Computed values

## GaSbS₄ [P2/m, #10]
r2SCAN+rVV10 results
enthalpy of formation: -0.38 eV per atom

## CdBe₂Te₃ [Cmc2₁, #36]
HSE06 results
calculated direct gap E_g^dir: 2.84 eV
ρ: 5.49 g cm⁻³

## Sr₃CuNb₂O₉ [C2/m, #12]
r2SCAN results
net magnetization: 0.00 μB/atom

## Na₂CuO₂ [Immm, #71]
r2SCAN results
enthalpy of formation: -1.22 eV per atom

## Zr₆CN₃ [R3, #146]
Meep, on r2SCAN results
ER of the wire-grid polarizer (WGP) at 248 nm: 38.8 dB
optical transmission through the wire-grid polarizer (WGP) at 248 nm: 43 %

## In₂S₃ [Imm2, #44]
HSE06 results
remark: without LO-TO splitting
maximum zone-center phonon frequency (no LO-TO splitting): 366 cm⁻¹
observed: In2S3 (tetragonal defect spinel, I41/amd): highest zone-centre phonon = 367 cm⁻¹ (Raman scattering)

## TlTaSe3 [Pnma]
r2SCAN+rVV10 results
κ_lat along the a axis at 300 K from the phonon Boltzmann equation in r2SCAN: 0.33 W/(m·K)
κ_lat,b (300 K, BTE, r2SCAN): 1.75 W/(m·K)
c-axis κ_lat at 300 K from first-principles Boltzmann transport (r²SCAN): 0.31 W/(m·K)
cutoff MFP giving half of the total lattice thermal conductivity at 300 K by the BTE with the r2SCAN meta-GGA: 3.5 nm
direction-averaged phonon thermal conductivity of the isotopically pure crystal at 300 K from the Boltzmann transport equation with r2SCAN: 0.81 W/(m·K)
proportion of heat-carrying phonon scattering due to four-phonon interactions in an r2SCAN BTE calculation at 300 K: 19.0 %

## LiY₆Ni₂ [Immm, #71]
r2SCAN results
width of the photon-energy range with indefinite permittivity: 0.00 eV
C*: 3
lightness L*: 79
a* (CIE 1976 L*a*b*): 2
b* (yellowness/blueness): 2
lowest plasma energy E_p over electric-field directions: 1.28 eV

## β-K2SO4-type Ba₂SiO₄
r2SCAN results
enthalpy of formation: -3.26 eV per atom
observed: formation enthalpy = -2287.8 kJ/mol (298 K)

## pretulite (ScPO₄)
HSE06+D3 results
volume per atom: 10.3 Å³/atom
observed: volume = 10.50 Å³/atom (diffraction)

## Na₂PtS₃ [C2/m, #12]
r2SCAN+rVV10 results
net magnetization: 0.00 μB/atom

## Sc₂Se₃ [Fddd, #70]
r2SCAN+rVV10 results
volume per atom: 23.8 Å³/atom